First-principles data

NaCuPS4 in I-4 by r2SCAN → net magnetic moment μ 0.14 μB per atom
tetragonal GaMnRh2 in P4/mmm, no. 123 by PBEsol → net magnetic moment μ 1.03 μB per atom
rhombohedral MnTiCl6 in R-3, no. 148, shear strain of +3.38% between the [11-20] and [0001] directions by HSE06 → net magnetic moment μ 0.62 μB per atom
orthorhombic CrAu2 in Pnma, no. 62, at p = 3 GPa by PBEsol → net magnetic moment μ 0.00 μB per atom
cubic Sr2CrNbO6 in Fm-3m, no. 225, (001)-layered antiferromagnetic order by PBEsol → net magnetic moment μ 0.00 μB per atom
orthorhombic MnFeCo2Ni4 in Pmm2, no. 25 by WC → net magnetic moment μ 1.40 μB per atom
cubic LaFeO3 in Pm-3m by PBEsol → net magnetic moment μ 0.54 μB per atom; vs expt.: LaFeO3 (orthorhombic perovskite, Pnma): saturation moment per atom = 0.0088 μB (single crystal, in a saturating field, weak ferromagnetic moment of canted antiferromagnet)
tetragonal SrMnSn in P4/nmm, no. 129, at p = 0.5 GPa by PBEsol → net magnetic moment μ 0.00 μB per atom
monoclinic Sr4CrFeO6 in C2/m, no. 12, uniaxially strained by -1.6% along [001] by PBEsol → net magnetic moment μ 0.13 μB per atom
cubic Ba2NbMoO6 in Fm-3m, no. 225, at p = 10 GPa by MS-PBEl (remark: not the ground state; doubtful: the cell isn't fully relaxed) → net magnetic moment μ 0.17 μB per atom
ZrTiVSe6 in Cm by LDA → net magnetic moment μ 0.13 μB per atom
rhombohedral AgMnS2 in R3m, no. 160, constrained to the AgMnSe2 lattice by PBEsol → net magnetic moment μ 1.00 μB per atom
monoclinic MgV5O12 in C2, no. 5, uniaxially strained by +2% along [100] by r2SCAN → net magnetic moment μ 0.17 μB per atom
orthorhombic FePd6Ni2 in Fmmm, no. 69, biaxial ε∥ = -1.2%, (001) plane by BEEF-vdW → net magnetic moment μ 0.73 μB per atom
monoclinic Ti2ZrMoS8 in P2/m, no. 10 by HSEsol → net magnetic moment μ 0.13 μB per atom
monoclinic Cu2MnSiSSe3 in Cm, no. 8, constrained to the Cu2CdSiSSe3 lattice by r2SCAN → net magnetic moment μ 0.62 μB per atom
cubic PuAl3 in Pm-3m, no. 221 by rVV10 → net magnetic moment μ 0.00 μB per atom
TiMo2Co in Imm2, spins up-down-up-down by PBEsol → net magnetic moment μ 0.00 μB per atom
tetragonal GdNbO4 in I4_1/a, no. 88, biaxial ε∥ = -1.2%, (001) plane by PBEsol → net magnetic moment μ 1.17 μB per atom
LuMn2Sn2 in I4/mmm by vdW-DF2 (remark: not the ground state) → net magnetic moment μ 1.35 μB per atom
orthorhombic RuF2Cl2 in Cmmm, no. 65 by HSE06 (remark: not the ground state) → net magnetic moment μ 0.40 μB per atom
rhombohedral FeNi6 in R-3m, no. 166 by r2SCAN → net magnetic moment μ 1.02 μB per atom
tetragonal Mn2Hf2CSi2 in I4/mmm, no. 139, (001)-layered antiferromagnetic order by HISS → net magnetic moment μ 0.00 μB per atom
monoclinic NiC2N2SeS in Cm, no. 8, collinear up-up-down state by rev-vdW-DF2 → net magnetic moment μ 0.10 μB per atom
VTi2S2Se4 in P3m1 by LDA → net magnetic moment μ 0.07 μB per atom
orthorhombic Ca4AgTiN2 in Amm2, no. 38, constrained to the Ca4AgSnN2 lattice by SOGGA → net magnetic moment μ 0.39 μB per atom
tetragonal Ta2Co9Ni in P4/mmm, no. 123 by LDA → net magnetic moment μ 0.71 μB per atom
L10 PtCo in P4/mmm, no. 123 by PBEsol+SOC (remark: not the ground state) → net magnetic moment μ 0.00 μB per atom; vs expt.: net moment = 1.2 μB/atom
hexagonal MnSe in P6_3/mmc, no. 194, moments alternating up-down-up-down by HSE06 → net magnetic moment μ 0.00 μB per atom
monoclinic Fe3Ni in P2/m, no. 10 by PBEsol → net magnetic moment μ 2.04 μB per atom
FeSe in P63/mmc by HSE12s (remark: not the ground state) → net magnetic moment μ 1.69 μB per atom
tetragonal PtMn in P4/mmm, no. 123, biaxial ε∥ = +1%, (100) plane by MS-PBEl → net magnetic moment μ 0.00 μB per atom